DFT results

Measurements on CsGeSe3 (Pna21) find a volume of 34.02 Å³/atom (293 K, diffraction). When CsGeSe₃ [C2/c, No. 15] is calculated with r2SCAN+rVV10, the mean atomic volume is 33.6 Å³/atom.
When KMo₃O₉ [C2/m, No. 12] is calculated with r2SCAN+rVV10, from the Fermi surface, the average plasma frequency is 1.59 eV.
We ran r2SCAN+rVV10 on BiThTe [Cmcm] and found that its ρ is 9.51 g/cm3, its energy relative to competing phases is 23 meV atom⁻¹, its atomisation energy per atom is 4.87 eV per atom and its DOS at the Fermi level is 0.11 per eV per atom.
When K₂SiAs₂ [Ibam, No. 72] is calculated with r2SCAN, the ΔEf is -0.59 eV per atom.
We ran r2SCAN+rVV10 on Cs₆TlPb₈ [R-3, No. 148] and found that its ΔEf is -0.29 eV per atom.
When CsHfIO6 [Imma] is calculated with r2SCAN, of the electrons alone, at long wavelengths, the optical anisotropy Δn is 0.093 and the index of refraction is 1.937.
When BeGa2O4 [P-3m1] is calculated with r2SCAN, the maximum eigenvalue of the hole effective-mass tensor is 1.79 m0, the splitting between the top two valence bands at the VBM is 0.62 eV, the minimum CB to CB+1 separation ΔE_min around the CBM is 3.04 eV and the smallest separation ΔE_min to the next band for near-edge hole states is 0.38 eV.
When Li₂PdPt [P6₃/mmc, No. 194] is calculated with phonons alone in PBEsol, at 300 K, the electron λ_mfp(300 K) is 27.3 nm.
When Tl₂CuIn₃S₆ [R3m, No. 160] is calculated with r2SCAN, the ρ is 6.16 g/cm3, the energy relative to competing phases is 37 meV atom⁻¹ and the atomisation energy per atom is 3.39 eV per atom.
When AgBiCdF₆ [P-6, No. 174] is calculated with HSE06, the calculated E_gap is 4.97 eV.
When CaLa₂Sn [P4/mmm, No. 123] is calculated with r2SCAN, the net spin moment is 0.00 μB/atom.
When Ga₂SeS [P6₃mc, No. 186] is calculated with rev-vdW-DF2, the mean atomic volume is 23.5 Å³/atom.
When BaCdSbP [I4/mmm, No. 139] is calculated with HSE06 with spin-orbit coupling, the E_inv (HSE06, negative for inverted bands) is 0.59 eV, the bandgap calculated using HSE06 with SOC is 0.00 eV and the topologically nontrivial band gap calculated with HSE06 is 0.00 eV.
We ran r2SCAN on Ba₂ThTiO₆ [R-3, No. 148] and found that its ρ is 7.00 g/cm3, its energy relative to competing phases is 74 meV atom⁻¹ and its atomisation energy per atom is 6.66 eV per atom.
We ran r2SCAN+D4 on Te₂SO₇ [Pmn2₁, No. 31] and found that its ε(0) is 14.8.
We ran r2SCAN on HfTi₂N₃ [Immm, No. 71] and found that its ΔEf is -1.90 eV per atom.
When CuPSe [Cc, No. 9] is calculated with r2SCAN, the mean atomic volume is 19.2 Å³/atom.
When MgPd₂Cd [P4/mmm, No. 123] is calculated with r2SCAN, the ΔEf is -0.60 eV per atom.
We ran r2SCAN on LiReN₂ [P6₃/mmc, No. 194] and found that its calculated E_gap is 0.36 eV.
Measurements on Na2BeF4 (P21/c) find a density of 2.477 g/cm³ (γ', monoclinic, 293 K, pycnometry). We ran r2SCAN on Na₂BeF₄ (sodium fluoroberyllate) [P2₁/c, No. 14] and found that its ρ is 2.82 g/cm3, its energy relative to competing phases is -26 meV atom⁻¹ and its atomisation energy per atom is 4.60 eV per atom.
We ran HSE06 on Mg6SiN2Se [P4/mmm] and found that its mean atomic volume is 15.1 Å³/atom.
When Zr₅Ti₉S₂₈ [C2/m, No. 12] is calculated with derived from perturbation theory for the dielectric response (r2SCAN), the highest principal index of refraction is 3.87 and the maximum principal value of the zirconium Born effective charge tensor is 8.37 e.
When Pd₂AgH₂ [P-3m1, No. 164] is calculated with r2SCAN, the ρ is 9.67 g/cm3 and the DOS at the Fermi level is 0.24 per eV per atom.
When NbOI₂ (niobium oxydiiodide) [C2, No. 5] is calculated with r2SCAN, the ΔEf is -1.46 eV per atom.